Computed values

Calculations on N substituting for O (site 2 of 3) in BaSrRhO3 (C2/m) (1 in 18) with DFT-r2SCAN yield a length of lattice vector a of 13.72 Å, a cell length b of 3.883 Å, a lattice constant c of 7.578 Å, a mean shortest interatomic distance from the doping site of 1.863 Å and a ΔV_atom/V_atom of 0.507 %. Calculations on a substitutional Bi impurity at the Cd site (BiCd) (next to 1 S and 3 Se) in orthorhombic ordered CdS0.25Se0.75 (Pmm2) (1-in-16 replacement) with DFT-r2SCAN yield a length of lattice vector a of 4.317 Å, a cell length b of 8.688 Å, a lattice constant c of 6.120 Å, an average nearest-neighbor distance at the 4-coordinate dopant site of 2.818 Å and a ΔV_atom/V_atom of 2.733 %. Calculations on a substitutional Pt impurity at the Ru site (PtRu) (site 4 of 4) in hexagonal intermetallic Ru7Ni3 (P-6m2) (doped with 14.3% platinum) with DFT-PBEsol yield a length of lattice vector a of 2.670 Å, a lattice constant c of 20.76 Å, an average nearest-neighbor distance at the 12-coordinate dopant site of 2.717 Å and a ΔV_atom/V_atom of 1.572 %. Calculations on a substitutional Hf impurity at the Ti site (HfTi) in cubic intermetallic TiCoCuAl (F-43m) (1-in-8 replacement) with DFT-r2SCAN yield a length of lattice vector a of 5.905 Å, an average nearest-neighbor distance at the 8-coordinate dopant site of 2.620 Å and a ΔV_atom/V_atom of 1.320 %. With DFT-HSE06, we obtain for rhombohedral rubidium thallium iodide RbTlI2 (R3m) a length of lattice vector a of 5.039 Å and a lattice constant c of 26.37 Å. With DFT-r2SCAN, we obtain for Ir2Ga9 (Pc) a length of lattice vector a of 6.440 Å, a cell length b of 6.399 Å and a lattice constant c of 8.764 Å. As measured, it has a = 6.433, b = 6.41, c = 8.807 Å (X-ray diffraction, on the paper's own axes). Calculations on a substitutional Sn impurity at the Bi site (SnBi) in tetragonal iron bismuth oxide FeBi2O6 (P42/mnm) (1-in-8 replacement) with DFT-PBEsol yield a length of lattice vector a of 4.833 Å, a lattice constant c of 9.704 Å, an average nearest-neighbor distance at the 6-coordinate dopant site of 2.105 Å and a ΔV_atom/V_atom of -1.947 %. Calculations on rhombohedral In4Al2P3Sb2As (R3) with DFT-r2SCAN yield a length of lattice vector a of 7.311 Å, a lattice constant c of 21.05 Å, a calculated density of 4.727 g/cm3, a nearest-neighbor distance averaged over all atoms of 2.555 Å and an average bond length from In to its 4 closest atoms of 2.664 Å. With r2SCAN+rVV10, we obtain for a substitutional In impurity at the Ti site (InTi) in monoclinic titanium manganese selenide Ti2MnSe6 (C2/m) (1-in-6 replacement) a length of lattice vector a of 13.54 Å, a cell length b of 3.589 Å, a lattice constant c of 8.670 Å, an average nearest-neighbor distance at the 6-coordinate dopant site of 2.701 Å and a ΔV_atom/V_atom of 1.982 %. Calculations on a substitutional Al impurity at the Ge site (AlGe) (site 3 of 3) in triclinic Sn3Ge3Se2Te4 (P1) (1-in-6 replacement) with rVV10 yield a length of lattice vector a of 4.338 Å, a cell length b of 7.479 Å, a lattice constant c of 11.80 Å, an average nearest-neighbor distance at the 6-coordinate dopant site of 2.996 Å and a ΔV_atom/V_atom of -1.357 %. Calculations on V15Pt (Pm-3m) with DFT-r2SCAN yield a length of lattice vector a of 5.966 Å. With DFT-r2SCAN, we obtain for Li substituting for Cu in chalcopyrite CuGaTe2 (I-42d) (1 in 8) a length of lattice vector a of 6.059 Å, a lattice constant c of 12.02 Å, an average nearest-neighbor distance at the 4-coordinate dopant site of 2.668 Å and a ΔV_atom/V_atom of 0.919 %.